DFT results

Within DD-r2SCANH with spin-orbit coupling, AgNbSiO5 [Cc] is found to have a calculated energy band gap of 4.70 eV.
Within r2SCAN+U, monoclinic WO3 [#12] is found to have a calculated energy band gap of 1.19 eV. When WO3 (phase not stated) is measured, the band gap is 2.8 eV (indirect, approximate).
Within G0W0 with spin-orbit coupling, tetragonal CsAgO [#139] is found to have a calculated energy band gap of 3.00 eV.
TlInI2 [R-3m] was studied in HSE06, where its calculated energy band gap equals 2.04 eV.
Within r2SCAN, Li2WO4 [I41/amd] is found to have a calculated energy band gap of 4.55 eV. In the lab, Li2WO4 (R-3) shows an optical gap of 3.5 eV (indirect-transition Tauc fit, Kubelka-Munk Tauc plot).
Within r2SCAN, rhombohedral Th2CP [#166] is found to have a calculated energy band gap of 0.00 eV.
CsF3 [R-3m] was studied in r2SCANh, where its calculated energy band gap equals 3.98 eV.
Within HSE06, Dion–Jacobson layered perovskite CsBa2Nb3O10 is found to have a calculated energy band gap of 2.76 eV. When it is measured, the band gap is 3.25 eV (powder, diffuse reflectance).
Within HSE06, KGaCl4 [Pnna] is found to have a calculated energy band gap of 5.94 eV.
Within HSE06, TlCuSn4Te5 [I-4] is found to have a calculated energy band gap of 0.66 eV.
Within HSE06, monoclinic PbGe2O5 [#15] is found to have a calculated energy band gap of 3.69 eV.
cubic LiBH4 [#216] was studied in HSE06, where its calculated energy band gap equals 7.54 eV.
Within PBEsol, ScHfOs2 [Fm-3m] is found to have a calculated energy band gap of 0.00 eV.
triclinic LiHg2AlCl6 [#1] was studied in HSE06, where its calculated energy band gap equals 4.20 eV.
Within r2SCAN, tetragonal CeTaN3 [#99] is found to have a calculated energy band gap of 0.63 eV.
Within r2SCAN, monoclinic Ca3SbH(BH4)2 [#4] is found to have a calculated energy band gap of 2.17 eV.